compound; space group; system; functional; remark; result; experiment
Hf3N2O3; Cmcm; -2.25% uniaxial strain along [100]; PBEsol; -; "unit cell dimension a 3.932 Å; unit cell dimension b 10.57 Å; c 10.57 Å; mass per unit volume 9.249 g cm⁻³; mean nearest-neighbour distance 2.071 Å; shortest bond length from O to its first coordination sphere 2.064 Å"; -
PbZrO2Se; P4/mmm; at 2.5 GPa; PET-OMat-S (machine-learned potential); -; frequency of the lowest Γ-point optical mode (negative values denote imaginary frequencies) -183.8 1/cm; -
Hg2O5PbSn; P3m1; -; r2SCAN+D3(BJ); -; ΔH_f -0.82 eV/atom; -
BiNbO4; Cmmm; -; PBEsol; -; "mass per unit volume 7.228 g cm⁻³; mean nearest-neighbour distance 2.035 Å; unit cell dimension a 7.180 Å; unit cell dimension b 7.270 Å; c 3.221 Å; Nb-site bond length averaged over the 6 nearest neighbours 2.010 Å"; BiNbO4 (phase not stated): density = 7.297 g/cm³ (from XRD lattice parameters)
C2HfTa; R-3m; -; SevenNet-l3i5 (machine-learned potential); -; average volume per atom 11.8 Å^3/atom; -
Li2S4SnSr; I-42m; +1.2% uniaxial strain along [100]; HSE06@PBE; -; calculated band gap 3.55 eV; unstrained Li2S4SnSr (I-42m): band gap = 3.1 eV (powder, optical absorption edge)
Sr2PbSnO6; C2/m; +3% biaxial strain in the (001) plane; PBE; -; "largest Sn–ligand distance in the first coordination shell 2.127 Å; strain component in the direction normal to (001) -2.335 %"; -
ordered W0.5Mo0.5N; P-6m2; -; PBEsol; -; density of electronic states g(E) within roughly 0.2 eV on either side of the Fermi level 0.429 states/eV per atom; -
Ag9AuIn2; Cmmm; +1.6% uniaxial strain along [100], other dimensions held; PBEsol; -; "density of electronic states g(E) within roughly 0.4 eV on either side of the Fermi level 0.295 states/eV per atom; tension-positive uniaxial stress 2.624 GPa"; -
Sc2GeSiO7; Cm; -; rigid-ion Morse (force field); -; average volume per atom 12.1 Å^3/atom; -
B2FeNi; Pmc21; -; PBEsol; -; ΔH_f -0.40 eV/atom; -
ordered Cd0.5Zn0.5Te; P-4m2; -0.5% uniaxial strain along [100]; HSE06@PBE; -; calculated band gap 1.68 eV; -
ordered Ta1.5Nb1.5Ga; Pmm2; -3% uniaxial strain along [100]; PBEsol; -; "unit cell dimension a 4.916 Å; unit cell dimension b 5.221 Å; c 5.176 Å; mass per unit volume 12.01 g cm⁻³; mean nearest-neighbour distance 2.579 Å; shortest bond length from Nb to its first coordination sphere 2.440 Å"; -
MgO8SnTa2; Amm2; -; PBE; -; "mass per unit volume 6.194 g cm⁻³; mean nearest-neighbour distance 1.933 Å; unit cell dimension a 6.361 Å; unit cell dimension b 5.684 Å; c 9.385 Å; Ta-site bond length averaged over the 6 nearest neighbours 2.028 Å"; -
BaH2Te2Ti; Pmm2; -; SevenNet-0 (machine-learned potential); -; frequency of the lowest Γ-point optical mode (negative values denote imaginary frequencies) -181.1 1/cm; -
BCr; Cmcm; -0.8% biaxial strain in the (001) plane; PBEsol; -; "density of electronic states g(E) within roughly 0.2 eV on either side of the Fermi level 0.656 states/eV per atom; average electron speed at the Fermi level 3.449 10⁵ m/s; total energy per atom referenced to zero strain 2.304 meV per atom; average in-plane stress (σ_xx + σ_yy)/2 (tensile > 0) -5.636 GPa"; -
Co6TaW; P4/mmm; -; LDA; doubtful; average volume per atom 11.1 Å^3/atom; -
polar orthorhombic O2Zr; -; -; LDA; -; calculated band gap 3.74 eV; O2Zr (P21/c): band gap = 5.5 eV
Ge2SeTe; Cm; +3.6% shear strain between [100] and [010]; PBEsol; doubtful: a label or description may not fit the structure that was computed; "total energy per atom referenced to zero strain 2.393 meV per atom; shear stress τ 0.944 GPa"; -
TiCrN2; P3m1; -; PBE; -; average volume per atom 11.5 Å^3/atom; -
Ge3Si5; P3m1; +1.12% shear strain between [1-100] and [0001]; TPSS; -; calculated band gap 0.41 eV; -
ordered Hf0.5Ti0.5O2; I-4m2; -; PBE; -; calculated minimum direct band gap 2.469 eV; -
Au2In2SbSn; P-4m2; -; SCAN; doubtful: it includes the strain energy of another functional's geometry; ΔH_f -0.22 eV/atom; -
ordered MgS0.6Se0.4; R3m; -; PBEsol; -; "mass per unit volume 2.604 g cm⁻³; mean nearest-neighbour distance 2.471 Å; unit cell dimension a 4.079 Å; c 49.87 Å; Mg-site bond length averaged over the 4 nearest neighbours 2.497 Å"; -
C5GeSi2; Cm; +2% uniaxial strain along [100]; revPBE; -; calculated minimum direct band gap 1.657 eV; -
GeP2Pb; P3m1; -; r2SCAN; -; m_e* 0.32 m_e; -
Fe2Ni3PdPt2; Pmm2; -; PBEsol; -; average volume per atom 12.5 Å^3/atom; -
FeNi; P4/nmm; +1% biaxial strain in the (110) plane; PBE; -; strain component in the direction normal to (110) -1.532 %; -
ordered LiCl0.5Br0.5; P3m1; +2% biaxial strain in the (0001) plane; B3LYP; -; calculated band gap 6.86 eV; -
CZr; P63mc; started as P63mc (form 2); MACE-MPA-0 (machine-learned potential); -; average volume per atom 16.1 Å^3/atom; CZr (Fm-3m): volume = 12.98 Å³/atom (298 K, diffraction)
AlAuCr4S8; F-43m; spins alternating (001) planes; PBE; -; calculated minimum direct band gap 0.948 eV; -
ordered Y3Sc0.5Al0.5N4; C2/m; -; B3LYP+D3(BJ); -; calculated minimum direct band gap 1.919 eV; -